Calculated properties

Task: estimate the SG4 result for S replacing N in NTi2Zn MAX phase (1-in-8 replacement) (remark: doubtful: it includes the strain energy of another functional's geometry).
Answer: substitutional energy 2.46 eV

Task: estimate the r2SCAN+D3(BJ)-ATM result for a neutral Ag-on-Pd antisite in LaPdAg2In4 [R-3m] (32-atom cell, from the pure elements).
Answer: formation enthalpy 1.09 eV

Q: What does MACE-MPA-0 (machine-learned potential) give for MnTa2W [P4/mmm]?
A: The lowest Γ-point phonon frequency excluding acoustic modes (imaginary reported as negative) is 108.2 cm-1.

Q: What does HSE06 hybrid DFT give for a Ba2IP(11-20) slab [R-3m] (d_slab = 4.7 Å)?
A: The calculated direct band gap is 2.002 eV.

Task: estimate the DFT (PBEsol) result for a CuPt4(110) slab [I4/m] (d_slab = 12.9 Å).
Answer: electronic DOS in a window of about ±0.2 eV centered on the Fermi energy 1.371 states/eV per atom

Task: estimate the HSE06 hybrid DFT result for a Ga6Ir4Y(001) slab [I-42m] (d_slab = 13.8 Å).
Answer: electronic DOS in a window of about ±0.2 eV centered on the Fermi energy 0.444 states/eV per atom

Task: estimate the r2SCAN meta-GGA result for neutral O in an interstitial position in Ga4Y3Zn4 [C2/m] (33-atom supercell).
Answer: largest host-atom relaxation distance 0.285 Å

Q: What does HSE06 hybrid DFT give for an Au2BiY2(101) slab [P4/mbm] (d_slab = 10.3 Å)?
A: The electronic DOS in a window of about ±0.2 eV centered on the Fermi energy is 0.453 states/eV per atom.

Q: What does DFT (PBEsol) give for Ag2HgSiSeTe3 [Cm]?
A: The volume is 29.0 Å3/atom.

Q: What does r2SCAN meta-GGA give for Al substituting for Sn in Ta3Sn [Pm-3n] (1 in 16)?
A: The a is 5.287 Å, the ⟨d⟩ from the doped site to its 12 NNs is 2.884 Å and the ΔV_atom/V_atom is -0.343 %.

Task: estimate the DFT (PBEsol) result for a neutral vacant N site (site 3 of 8) in ordered TaW2.5Mo0.5N4 [P1] (32-atom supercell).
Answer: electronic DOS in a window of about ±0.4 eV centered on the Fermi energy 0.378 states/eV per atom

Task: estimate the HSE06 hybrid DFT result for a slab cut parallel to the (0001) plane of Mo2Ta5 (parent-cubic {111} orientation, thickness of about 13 Å, with replacement of the outermost tantalum by tungsten).
Answer: electronic DOS in a window of about ±0.2 eV centered on the Fermi energy 0.676 states/eV per atom

Task: estimate the GFN1-xTB (tight binding) result for C5Si4Ti [Cm].
Answer: incompressibility 186 GPa

Q: What does HSE06 hybrid DFT give for Pb replacing Ti in Al3N4Ti [I4/mmm] (with 20% lead)?
A: The electronic DOS in a window of about ±0.4 eV centered on the Fermi energy is 0.145 states/eV per atom.

Task: estimate the HSE06 hybrid DFT result for the (010) surface of SiGe [P21/m] (7.8 Å film, hydrogen-capped).
Answer: ionization potential (IP) 4.91 eV

Task: estimate the mBEEF result for a neutral vacant In site (site 3 of 8) in ordered InTe0.375Se0.5S0.125 [P3m1] (48-atom supercell) (remark: doubtful: the moment doesn't fit the electron count, so bands are partly filled on this k-mesh).
Answer: total magnetic moment per cell 0.556 μB and highest spin magnetic moment among all atomic sites 0.044 μB

As measured, Ga0.75Al0.25N (alloy, P63mc) has a band gap of 3.95 eV (film, 106 nm, 300 K, spectroscopic ellipsometry).
Task: estimate the DFT-LDA result for an ordered Ga0.75Al0.25N(11-20) slab [R3m] (d_slab = 7.9 Å).
Answer: calculated E_g 1.65 eV

Task: estimate the HSE12 result for the (110) surface of Bi2Ge2O7 [C2/m] (11.3 Å film).
Answer: ionization potential (IP) 7.15 eV

Q: What does PET-OMat-S (machine-learned potential) give for NbRuC [P4/nmm]?
A: The volume is 12.5 Å3/atom.

Task: estimate the HSE06 hybrid DFT result for a NbTi2Zn3(110) slab [P4/mmm] (d_slab = 4.0 Å).
Answer: work function φ 3.83 eV

Q: What does HSE06 hybrid DFT give for a Br3CdTl(010) slab [Pnma] (d_slab = 8.2 Å) (remark: doubtful: a label or description may not fit the structure that was computed)?
A: The ionization potential (IP) is 7.18 eV.

Q: What does HSE06 hybrid DFT give for CoMg2O6W [R3]?
A: The calculated width of the largest electronic gap close to E_F is 3.567 eV, the calculated HOMO-LUMO gap is 3.567 eV and the highest spin magnetic moment among all atomic sites is 2.656 μB.

Q: What does DFT (PBEsol) give for Be substituting for Cd in CdSiP2 [I-42d] (1 in 8)?
A: The a is 5.570 Å, the c is 10.50 Å, the ⟨d⟩ from the doped site to its 4 NNs is 2.285 Å and the ΔV_atom/V_atom is -2.644 %.

Q: What does WC give for the (010) surface of Sc3NiZn2 [Cmmm] (6.9 Å film)?
A: The electronic DOS in a window of about ±0.2 eV centered on the Fermi energy is 1.225 states/eV per atom.